When PtAgF6 (R-3) (initial space group P-1) is calculated with DFT (r2SCAN), the density is 6.365 g/cm³, the mean distance to the nearest neighbour is 1.977 Å, the lattice constant a is 5.066 Å, the lattice constant c is 14.68 Å and the shortest distance from Pt to another atom is 1.935 Å.

When As2Sb2Te3 (R-3m) is calculated with r2SCAN+rVV10, the density is 6.435 g/cm³, the mean distance to the nearest neighbour is 2.909 Å, the lattice constant a is 4.141 Å, the lattice constant c is 40.46 Å and the mean distance from the As site to its 3 nearest neighbours is 2.660 Å.

When BaNiPb2 (Cmcm) is calculated with DFT-PBEsol, the density is 9.267 g/cm³, the mean distance to the nearest neighbour is 2.840 Å, the lattice constant a is 4.865 Å, the lattice constant b is 18.73 Å, the lattice constant c is 4.802 Å and the mean distance from the Pb site to its first shell of neighbours is 2.667 Å.

When 1T-tin(IV) selenide (P-3m1) is calculated with r2SCAN+D3(BJ), the density is 5.823 g/cm³, the mean distance to the nearest neighbour is 2.712 Å, the lattice constant a is 3.825 Å, the lattice constant c is 6.226 Å and the mean distance from the Sn site to its 2 nearest neighbours is 2.712 Å. Experiment gives it a density of 6.01 g/cm³ (trigonal) and a = 3.808, c = 6.129 Å (powder X-ray diffraction).

When AlW3 (Immm) is calculated with DFT (r2SCAN), the density is 15.41 g/cm³, the mean distance to the nearest neighbour is 2.678 Å, the lattice constant a is 3.199 Å, the lattice constant b is 4.433 Å, the lattice constant c is 8.793 Å and the mean distance from the Al site to its 14 nearest neighbours is 2.909 Å.

We ran DFT (r2SCAN) on Ca5Au4Ga (P4/mmm) and found that its density is 7.408 g/cm³, its mean distance to the nearest neighbour is 3.127 Å, its lattice constant a is 3.631 Å, its lattice constant c is 17.98 Å and its mean distance from the Ga site to its 14 nearest neighbours is 3.361 Å.

We ran DFT (r2SCAN) on Cu2Tl2SiGeSe8 (C2) and found that its density is 5.742 g/cm³, its mean distance to the nearest neighbour is 2.396 Å, its lattice constant a is 8.353 Å, its lattice constant b is 10.52 Å, its lattice constant c is 8.353 Å and its β of the conventional cell is 90.00 °.

When Mn3Au5 (P4/mmm) is calculated with DFT (r2SCAN), the density is 14.28 g/cm³, the mean distance to the nearest neighbour is 2.764 Å, the lattice constant a is 3.378 Å, the lattice constant c is 11.71 Å and the mean distance from the Mn site to its first shell of neighbours is 2.939 Å.

When V5CoGe2 (P-4m2) is calculated with DFT (r2SCAN), the density is 7.444 g/cm³, the mean distance to the nearest neighbour is 2.405 Å, the lattice constant a is 4.672 Å, the lattice constant c is 4.689 Å and the mean distance from the Ge site to its 12 nearest neighbours is 2.615 Å.

We ran DFT (r2SCAN) on Mg4Pd3Cu (R-3m) and found that its density is 6.378 g/cm³, its mean distance to the nearest neighbour is 2.717 Å, its lattice constant a is 4.452 Å, its lattice constant c is 21.85 Å and its mean distance from the Cu site to its 14 nearest neighbours is 2.903 Å.

We ran DFT (r2SCAN) on Cd5Li4 (I4/mmm) and found that its density is 5.643 g/cm³, its mean distance to the nearest neighbour is 2.869 Å, its lattice constant a is 8.813 Å, its lattice constant c is 4.469 Å and its mean distance from the Cd site to its 12 nearest neighbours is 2.999 Å.

When FePt3Cd2 (P4/mmm) is calculated with DFT (r2SCAN), the density is 14.92 g/cm³, the mean distance to the nearest neighbour is 2.739 Å, the lattice constant a is 2.927 Å, the lattice constant c is 11.25 Å and the mean distance from the Cd site to its 14 nearest neighbours is 3.026 Å.

We ran DFT (r2SCAN) on CrRu3 (Pm-3m) (+1.6% uniaxial strain along [001]) and found that its density is 11.18 g/cm³, its mean distance to the nearest neighbour is 2.633 Å, its shortest distance from Ru to its first shell of neighbours is 2.633 Å, its longest distance from Ru to its first shell of neighbours is 2.662 Å and its mean transverse strain is -0.545 %.

When HgGeTeO6 (P312) is calculated with DFT (r2SCAN), the density is 7.371 g/cm³, the mean distance to the nearest neighbour is 1.961 Å, the lattice constant a is 5.084 Å, the lattice constant c is 5.000 Å and the mean distance from the Hg site to its 6 nearest neighbours is 2.393 Å.

We ran DFT-PBEsol on CaGaGe (P63/mmc) and found that its density is 4.661 g/cm³, its mean distance to the nearest neighbour is 2.696 Å, its lattice constant a is 4.227 Å, its lattice constant c is 16.80 Å and its mean distance from the Ge site to its 3 nearest neighbours is 2.544 Å. Experimentally, CaGaGe (P63/mmc) has a = 4.225, c = 17.315 Å (diffraction).

When Re3P (I-4) is calculated with DFT-PBEsol, the density is 17.91 g/cm³, the mean distance to the nearest neighbour is 2.402 Å, the lattice constant a is 9.578 Å, the lattice constant c is 4.768 Å and the mean distance from the Re site to its first shell of neighbours is 2.739 Å.

We ran DFT (r2SCAN) on Ca8Co (Fm-3m) (-0.75% [110] uniaxial strain) and found that its density is 1.831 g/cm³, its mean distance to the nearest neighbour is 2.971 Å, its shortest distance from Ca to its first shell of neighbours is 2.700 Å, its longest distance from Ca to its first shell of neighbours is 3.942 Å and its mean transverse strain is 0.166 %.

We ran DFT (r2SCAN) on Ni2InSn3 (P42/mcm) and found that its density is 8.223 g/cm³, its mean distance to the nearest neighbour is 2.672 Å, its lattice constant a is 6.186 Å and its lattice constant c is 6.209 Å.

When NbIr2 (C2/m) is calculated with DFT (r2SCAN), the density is 17.23 g/cm³, the mean distance to the nearest neighbour is 2.716 Å, the lattice constant a is 10.18 Å, the lattice constant b is 2.789 Å, the lattice constant c is 6.703 Å and the β of the conventional cell is 104.8 °.

When Ba6MgHg (I4/mmm) is calculated with DFT (r2SCAN), the density is 4.138 g/cm³, the mean distance to the nearest neighbour is 3.824 Å, the lattice constant a is 6.116 Å, the lattice constant c is 22.51 Å and the mean distance from the Hg site to its 8 nearest neighbours is 3.656 Å.

When Nb6MoCo5 (Immm) is calculated with DFT (r2SCAN), the density is 8.754 g/cm³, the mean distance to the nearest neighbour is 2.672 Å, the lattice constant a is 4.400 Å, the lattice constant b is 6.202 Å, the lattice constant c is 13.18 Å and the mean distance from the Nb site to its 14 nearest neighbours is 2.869 Å.

When Zr3Co4Ge4 (Immm) is calculated with DFT (r2SCAN), the density is 8.178 g/cm³, the mean distance to the nearest neighbour is 2.482 Å, the lattice constant a is 3.827 Å, the lattice constant b is 6.583 Å, the lattice constant c is 12.89 Å and the mean distance from the Co site to its 10 nearest neighbours is 2.613 Å.

When YAlO3 (yttrium monoaluminate) (R-3c) is calculated with DFT (r2SCAN), the density is 5.396 g/cm³, the mean distance to the nearest neighbour is 1.959 Å, the lattice constant a is 5.259 Å, the lattice constant c is 12.63 Å and the mean distance from the Y site to its 6 nearest neighbours is 2.435 Å. In the lab, YAlO3 (orthorhombic, Pnma) shows a density of 5.35 g/cm³ (single crystal, undoped).

When AuCu (Pm-3m) is calculated with DFT (r2SCAN), the density is 14.89 g/cm³, the mean distance to the nearest neighbour is 2.662 Å, the lattice constant a is 3.074 Å and the mean distance from the Au site to its 8 nearest neighbours is 2.662 Å. In the lab, AuCu (tetra-auricupride, P4/mmm) shows a density of 15.03 g/cm³.

When Pb3C (Cmme) is calculated with DFT (r2SCAN), the density is 10.02 g/cm³, the mean distance to the nearest neighbour is 2.589 Å, the lattice constant a is 6.539 Å, the lattice constant b is 17.37 Å, the lattice constant c is 3.696 Å and the mean distance from the Pb site to its first shell of neighbours is 3.273 Å.

We ran DFT (r2SCAN) on TiGe (Cmmm) and found that its density is 6.245 g/cm³, its mean distance to the nearest neighbour is 2.618 Å, its lattice constant a is 3.695 Å, its lattice constant b is 4.676 Å, its lattice constant c is 3.709 Å and its mean distance from the Ge site to its 12 nearest neighbours is 2.861 Å. When TiGe (orthorhombic, Pmm2) is measured, the density is 5.86 g/cm³.

We ran DFT (r2SCAN) on Cd7MgS7Se (R3m) and found that its density is 4.532 g/cm³, its mean distance to the nearest neighbour is 2.534 Å, its lattice constant a is 4.166 Å, its lattice constant c is 81.51 Å and its mean distance from the Mg site to its 4 nearest neighbours is 2.525 Å.

We ran DFT-PBEsol on La2PdNiSn2 (P-6m2) and found that its density is 8.053 g/cm³, its mean distance to the nearest neighbour is 2.873 Å, its lattice constant a is 4.644 Å, its lattice constant c is 7.511 Å and its mean distance from the Sn site to its 3 nearest neighbours is 2.681 Å.

We ran DFT (r2SCAN) on V5Ta (P-62m) and found that its density is 8.322 g/cm³, its mean distance to the nearest neighbour is 2.623 Å, its lattice constant a is 4.615 Å, its lattice constant c is 4.714 Å and its mean distance from the V site to its 12 nearest neighbours is 2.736 Å.

We ran DFT (r2SCAN) on In2LaPt (Cmcm) and found that its density is 9.848 g/cm³, its mean distance to the nearest neighbour is 2.878 Å, its lattice constant a is 4.613 Å, its lattice constant b is 10.91 Å, its lattice constant c is 7.555 Å and its mean distance from the In site to its 12 nearest neighbours is 3.233 Å.

We ran DFT (r2SCAN) on HfTiAsSb (P3m1) (ordering with P3m1 symmetry, 12% of pairs unlike) and found that its density is 8.482 g/cm³, its mean distance to the nearest neighbour is 2.695 Å, its lattice constant a is 3.849 Å and its lattice constant c is 25.82 Å.

When Au2Ni3B2 (C2/m) is calculated with DFT (r2SCAN), the density is 12.72 g/cm³, the mean distance to the nearest neighbour is 2.122 Å, the lattice constant a is 8.625 Å, the lattice constant b is 3.034 Å, the lattice constant c is 6.575 Å and the β of the conventional cell is 116.2 °.